A Pb_Sb center (6-fold site) in a sheet of ordered BiSbS1.5Te1.5 (1 of 4 replaced) was studied in PBE, where its lattice constant a equals 4.194 Å, its lattice constant b equals 7.347 Å, its height between the outermost atoms equals 7.396 Å, its mean distance from the doped site to its 6 nearest neighbours equals 3.158 Å and its change in area per atom equals 1.980 %.
Within TPSS, TiMo in No. 221 is found to have a density of states within about 0.4 eV of the Fermi level of 1.518 states/eV per atom.
Within PBE, a N_O center (site 2 of 5) in ordered Ge0.5Si0.5O2 in No. 5 (4.17% N doping) is found to have a lattice constant a of 7.057 Å, a lattice constant b of 7.974 Å, a lattice constant c of 7.059 Å, a mean distance from the doped site to its 2 nearest neighbours of 1.712 Å and a change in volume per atom of -0.657 %.
an ordered Mg0.4Cd0.2Zn0.4Te(010) slab in No. 44 (6.7 Å thick film) was studied in r2SCAN, where its ionization potential equals 5.62 eV.
Within PBE, fcc strontium is found to have a lattice constant a of 6.026 Å, a density of 2.660 g/cm³, a mean distance to the nearest neighbour of 4.261 Å and a mean distance from Sr to its 12 nearest neighbours of 4.261 Å. Measurements on Sr (Fm-3m) find a = 6.05 Å (fcc) and a density of 2.6 g/cm³ (α (fcc)).
Within r2SCAN+rVV10, a sheet of PdZrWS6 in Cm (1 layer) is found to have a density of states within about 0.2 eV of the Fermi level of 0.204 states/eV per atom.
ordered Mg0.5Zn0.5Sn0.25Ge0.75O3 in No. 146 was studied in PBE, where its formation energy equals -1.82 eV/atom.
a lithium aluminate(001) slab in No. 92 (4.7 Å thick film) was studied in PBE, where its computed band gap equals 3.53 eV.
Within PBE+D3(BJ), a two-dimensional crystal of NbSSe in No. 160 (thickness of 4 layers) is found to have a density of states within about 0.2 eV of the Fermi level of 0.860 states/eV per atom.
a Hf3Sb(0001) slab in No. 194 (10.3 Å thick film) was studied in PBE+rVV10L, where its computed band gap equals 0.00 eV.
a pyrite-type tin dioxide(001) slab (10.2 Å thick film) was studied in PBEsol, where its surface energy equals 1.61 J/m2.
A neutral V_Si center in rutile-type silica (24-atom supercell at +1.5% (001) epitaxial strain) was studied in vdW-DF-cx (remark: doubtful: the moment doesn't fit the electron count, so bands are partly filled on this k-mesh), where its net spin moment of the cell equals 3.05 μB and its largest spin moment on one atom equals 0.462 μB.
Within PBE+D3, a neutral V_In center (site 2 of 4) in ordered In0.8Al0.2As in No. 8 (supercell size: 30 atoms) (remark: doubtful: the moment doesn't fit the electron count, so bands are partly filled on this k-mesh) is found to have a net spin moment of the cell of 0.568 μB and a largest spin moment on one atom of 0.181 μB.
Within LDA, antifluorite potassium selenide is found to have a shear modulus (Hill average) of 9.18 GPa, a Young's modulus (Hill average) of 23.93 GPa, an elastic constant C11 of 34.22 GPa, an elastic constant C12 of 13.34 GPa, an elastic constant C44 of 8.43 GPa and a Poisson's ratio (Hill average) of 0.303.
Within r2SCAN+rVV10, a rocksalt silver chloride(001) slab (16.3 Å thick film) is found to have a computed smallest direct gap of 2.642 eV. Experimentally, bulk AgCl (Fm-3m) has a smallest direct gap of 5.1 eV (roughly, at an unstated temperature, from the absorption edge).
a FeSi-type ruthenium monosilicide(001) slab (9.5 Å thick film) was studied in PBE+D2 (remark: doubtful: it includes the strain energy of another functional's geometry), where its surface energy equals 2.75 J/m2.
A C_N center (site 2 of 6) in InAl2N3 in No. 8 (1 of 18 replaced) was studied in r2SCAN, where its lattice constant a equals 12.06 Å, its lattice constant b equals 3.216 Å, its lattice constant c equals 7.778 Å, its mean distance from the doped site to its 4 nearest neighbours equals 2.016 Å and its change in volume per atom equals 0.753 %.
Within TPSS, ZrSnS4 in Imma (remark: doubtful: it includes the strain energy of another functional's geometry) is found to have a formation energy of -0.92 eV/atom.
Within r2SCAN, Ga3Al3AsP5 in No. 8 is found to have a density of 3.459 g/cm³, a mean distance to the nearest neighbour of 2.372 Å, a lattice constant a of 6.737 Å, a lattice constant b of 11.66 Å, a lattice constant c of 6.737 Å and a β of the conventional cell of 109.5 °.
Within PBE+D3(BJ), a two-dimensional crystal of ordered InTe0.5Se0.25S0.25 in No. 8 (thickness of 2 layers) is found to have a mean distance to the nearest neighbour of 2.703 Å, a height between the outermost atoms of 13.96 Å and a mean spacing of the layers of 8.438 Å.
Within PET-MAD-S 1.6 (machine-learned potential), a CrB-type calcium monosilicide(001) slab (3.9 Å thick film) is found to have a surface energy of 0.92 J/m2.
Within PBEsol, an ordered RuGe0.5Si0.5(100) slab in No. 4 (4.8 Å thick film) is found to have a mean distance to the nearest neighbour of 2.417 Å, a distance between the film's outermost nuclei of 3.285 Å and a shortest distance between two atoms of 2.363 Å.
Within r2SCAN+D3(BJ), a sheet of ScAgP2S6 in P-31c (2 layers) is found to have an ionization potential of 6.36 eV.
Within revTPSS, FeAl2B6 in No. 166 (remark: doubtful: it includes the strain energy of another functional's geometry) is found to have a formation energy of -0.12 eV/atom.
Y4InN5 in No. 71 was studied in PBEsol, where its computed band gap equals 0.68 eV.
A Ta_Zr center (site 3 of 3) in Hf2Zr3NbN6 in No. 156 (11.1% Ta doping) was studied in PBEsol, where its lattice constant a equals 3.102 Å, its lattice constant c equals 16.33 Å, its mean distance from the doped site to its 6 nearest neighbours equals 2.222 Å and its change in volume per atom equals -0.692 %.
A sheet of PbCdTe2 in R3m (2 layers) was studied in PBE0@PBE, where its ionization potential equals 6.04 eV.
A C_P center (site 1 of 2) in Pb2Ti2P3F3 in No. 10 (1 of 9 replaced) was studied in optB88-vdW (remark: doubtful: it includes the strain energy of another functional's geometry), where its substitution energy equals 1.88 eV.
a lithium arsenide(111) slab in No. 221 (9.1 Å thick film) was studied in MACE-MPA-0 (machine-learned potential), where its surface energy equals 0.43 J/m2.
Within PBEsol, an IrCoAl2(110) slab in No. 225 (8.3 Å thick film) is found to have a density of states within about 0.2 eV of the Fermi level of 0.621 states/eV per atom.
A neutral C-on-N antisite (site 1 of 2) in Ti4CN3 in Pmmm (32-atom cell) was studied in PBE, where its density of states within about 0.4 eV of the Fermi level equals 0.349 states/eV per atom.
Within PBE, a 2H-barium manganite(11-20) slab in No. 194 (11.5 Å thick film) (remark: not the ground state) is found to have a surface energy of 0.72 J/m2.